Computed values

1. TaRu₂CrN₄ (space group No. 160): HSE net spin moment 0.4 Bohr magnetons per atom
2. NbS (space group No. 187), under biaxial strain of -1% in the (101̄0) plane: HSEsol calculated band-gap energy 0.0 eV
3. Si2CN4 (space group Aea2), -1% uniaxial strain along [010]: GFN1-xTB (tight binding) calculated band-gap energy 3.9 eV
4. V2Pt3Zn (space group P4/mmm), +1.6% biaxial strain in the (110) plane, other dimensions held: PET-OMat-S (machine-learned potential) E_strain 9.849 meV per atom, mean in-plane stress (negative in compression) 6.557 GPa
5. Ag₂SbGaSe₄ (space group No. 40): GGA-PBEsol (remark: doubtful: it relaxed to a cell whose proportions differ from the given one's by over 8%) calculated band-gap energy 0.0 eV
6. TaW₃SSe₇ (space group No. 156), -1.5% uniaxial strain parallel to [112̄0]: vdW-DF-cx near-Fermi-level density of states (DOS, window half-width ≈ 0.4 eV) 0.202 states/eV per atom
7. La₂Rh₄PtBi₃ (space group No. 115): MACE-MPA-0 (machine-learned potential) (remark: without LO-TO splitting) highest phonon wavenumber at q = 0 (without LO–TO splitting) 182 1/cm
8. CoSc₂O (space group No. 166), -3% uniaxial strain parallel to [0001]: HSEsol near-Fermi-level density of states (DOS, window half-width ≈ 0.2 eV) 0.420 states/eV per atom, average band velocity magnitude at E_F 4.914 10⁵ m/s, E_strain 8.267 meV per atom, uniaxial stress (tension positive) -6.527 GPa
9. Ga₅N₂P₂As (space group No. 44), -1% uniaxial strain parallel to [010]: GGA-PBEsol (remark: doubtful) direction-averaged hole mass m_h (harmonic mean) 0.149 m0
10. RbTlCu₄Cl₄I₂ (space group No. 6): SG4 E_form -0.7 eV/atom
11. Ba2LuRuO6 (space group P4/mmm): r²SCAN ρ 7.428 g cm⁻³, average distance from each atom to its closest neighbor 2.202 Å, unit-cell parameter a 4.180 Å, lattice parameter c 8.275 Å, average of the 12 shortest interatomic distances from the Ba site 2.947 Å
12. In₂SnGeS₄ (space group No. 10): SOGGA V/N 21 A^3/atom
13. Pb₂TiSnO₆ (space group No. 123): TASK direction-averaged hole mass m_h (harmonic mean) 0.548 m0
14. TaNb₂MoS₈ (space group No. 25), +0.5% uniaxial strain parallel to [100]: HSE06+D3(BJ) calculated band-gap energy 0.0 eV
15. ScPd₈ (space group No. 139): mBEEF near-Fermi-level density of states (DOS, window half-width ≈ 0.2 eV) 1.023 states/eV per atom
16. CsRbLi₂SSe (space group No. 38): PET-MAD-S 1.6+D3(BJ) (machine-learned potential) (remark: without LO-TO splitting) highest phonon wavenumber at q = 0 (without LO–TO splitting) 666 1/cm
17. Nb₃Ru (space group No. 223), +0.5% uniaxial strain parallel to [111]: r²SCAN+rVV10 V/N 17 A^3/atom
18. IrGe (space group No. 194): r²SCAN V/N 16 A^3/atom; vs expt.: IrGe (Pnma): volume = 15.37 Å³/atom (diffraction)
19. Ru₂Co₄PtGeSi₄ (space group No. 107): GGA-PBEsol V/N 12 A^3/atom
20. RuCo7 (space group Pmmm): PBEsol+DMFT largest lasting magnetic moment of any d shell in the paramagnetic regime 0.859 Bohr magnetons, maximum equal-time d-shell moment 1.648 Bohr magnetons, quasiparticle mass enhancement 1/Z 2.221
21. TiNi₇ (space group No. 187): PET-OMat-S (machine-learned potential) E_form -0.2 eV/atom
22. Ta₄Mo₂C₃ (space group No. 156): r²SCAN unit-cell parameter a 3.098 Å, lattice parameter c 14.45 Å, ρ 13.16 g cm⁻³, average distance from each atom to its closest neighbor 2.157 Å
23. InBSb2 (space group R3m): GGA-PBEsol near-Fermi-level density of states (DOS, window half-width ≈ 0.2 eV) 0.230 states/eV per atom, average band velocity magnitude at E_F 4.695 10⁵ m/s
24. Li₂TiF₆ (space group No. 136): GW (G0W0 from HSE06) calculated band-gap energy 9.7 eV